First-principles data

With HSE06 with spin-orbit coupling where it matters, we obtain for AgZn₂GaTe₄ [I4̄2m, tetragonal] (carriers: electrons) an electron effective mass m* of 0.12 m₀.

With r²SCAN+rVV10, we obtain for Tl₂C₂O₄ (thallium(I) oxalate) [P2₁/c, monoclinic] a frequency of the softest optical mode at the Brillouin-zone center of 39 cm-1 and a frequency of the highest optical mode at the Γ point (LO–TO splitting included) of 1647 cm-1.

With r²SCAN+rVV10, we obtain for RbI₃ (rubidium triiodide) [Pnma, orthorhombic] (temperature: 300) a LTC in the direction of easiest heat flow at room temperature from the phonon Boltzmann equation at the r2SCAN level of 0.30 W/m-K, a mean κ_lat at room temperature with no phonon–isotope scattering (r2SCAN phonon BTE) of 0.27 W/m-K, an average frequency-normalised phonon broadening at room temperature from r2SCAN including dispersion interactions of 6.4 %, an off-diagonal share of the phonon thermal conductivity at room temperature (r2SCAN including dispersion interactions) of 33 %, a r2SCAN BTE 4ph share of heat-carrying phonon scattering at room temperature of 15 % and a phonon mean free path at 50% cumulative lattice thermal conductivity at room temperature (BTE, r2SCAN) of 5.1 nm.

With DFT-r2SCAN, we obtain for CaPt₃B₂ [P6/mmm, hexagonal] a magnetization M of 0.00 μB per atom.

With r²SCAN+rVV10, we obtain for Cs₂AuF [R3̄m, rhombohedral] a calculated band gap of 2.67 eV.

Calculations on Li4CuCl5 [R3m] with r²SCAN+rVV10 yield a magnetization M of 0.00 μB per atom.

With DFT-r2SCAN, we obtain for TaOs [Cmmm, orthorhombic] a crystal density of 19.26 g/cm³, an atomisation energy per atom of 8.38 eV atom⁻¹ and an electronic density of states at the Fermi level N(E_F) of 0.86 per eV per atom.

Calculations on PtIn₂I₆ [R3̄, rhombohedral] with r²SCAN+rVV10 yield an average volume per atom of 36.1 A^3/atom.

With DFT-r2SCAN, we obtain for Mg₂Hg [Pnma, orthorhombic] a crystal density of 6.60 g/cm³, an E_hull (compound itself excluded from the hull) of -12 meV/atom, an atomisation energy per atom of 1.52 eV atom⁻¹ and an electronic density of states at the Fermi level N(E_F) of 0.34 per eV per atom.

With DFT-r2SCAN, we obtain for CaZnSi [P6̄m2, hexagonal] a magnetization M of 0.00 μB per atom.

With r²SCAN+rVV10, we obtain for K₆NaAuSe₃ [P6₃mc, hexagonal] a crystal density of 3.28 g/cm³, an E_hull (compound itself excluded from the hull) of 46 meV/atom and an atomisation energy per atom of 2.76 eV atom⁻¹.

Calculations on LaPdAl₃ [I4mm, tetragonal] with DFT-PBEsol yield an electrical resistivity at 300 K of 26.0 μΩ·cm.

Calculations on BiInSe₃ [R3m, rhombohedral] with DFT-r2SCAN yield a crystal density of 6.57 g/cm³, an E_hull (compound itself excluded from the hull) of 14 meV/atom and an atomisation energy per atom of 3.00 eV atom⁻¹.

With DFT-PBE, we obtain for YTe₅ [P4/nmm, tetragonal] an average volume per atom of 34.0 A^3/atom.

Calculations on Li₂B₂S₅ [Cmcm, orthorhombic] with DFT-HSE06 yield a calculated band gap of 3.47 eV.

Calculations on Pb₂ScSbO₆ (lead scandium antimonate) [R3, rhombohedral] with a calculation of effective masses (r²SCAN on HSE06's structure, without spin-orbit coupling) yield an effective hole mass m_h* along the direction of smallest mass of 0.82 m₀, a maximum eigenvalue of the hole effective-mass tensor of 0.91 m₀, a vertical energy spacing from the valence band edge to the next band below of 0.88 eV, a minimum CB to CB+1 separation ΔE_min around the CBM of 0.52 eV and a minimum splitting between the top two valence bands near the VBM of 0.78 eV.

With DFT-HSE06, we obtain for LiOH (lithium hydroxide) [P4/nmm, tetragonal] a calculated minimum vertical gap between the valence and conduction bands of 6.04 eV.

With DFT-r2SCAN, we obtain for Li₂AuSb [F4̄3m, cubic] a calculated band gap of 0.00 eV.

Calculations on YbCu₄Cd [F4̄3m, cubic] with anisotropic Eliashberg theory in PBEsol yield a T_c (aniso. Eliashberg) of 0.0 K.

With DFT-r2SCAN, we obtain for BaZr₂SnO₆ [R3m, rhombohedral] a crystal density of 5.96 g/cm³, an E_hull (compound itself excluded from the hull) of 98 meV/atom and an atomisation energy per atom of 6.49 eV atom⁻¹.

With HSE06 with spin-orbit coupling, we obtain for TlGe₃TeI₅ [Pm, monoclinic] an E_g (HSE06+SOC) of 1.70 eV, a VBM spin splitting (HSE06) of 15 meV, a VBM Rashba splitting coefficient calculated with HSE06 of 0.21 eV Å, a HSE06 VB-edge uniaxial spin fraction of 97 %, a HSE06-calculated overall uniaxial share of spin polarisation at the valence band edge of 97 % and a CB-edge spin splitting Δ_c from HSE06 of 3 meV.

Calculations on Cs₂TlAsI₆ [C2/m, monoclinic] with r²SCAN+rVV10 yield a magnetization M of 0.00 μB per atom.

Calculations on Li₅SbO₅ [C2/m, monoclinic] with r²SCAN+rVV10 yield an average volume per atom of 9.0 A^3/atom. Experimentally, Li5SbO5 (C2/m) has a volume of 9.64 Å³/atom (diffraction).

Calculations on Ba₂AgS₂I₂ [I4/mmm, tetragonal] with r²SCAN+rVV10 yield a magnetization M of 0.00 μB per atom.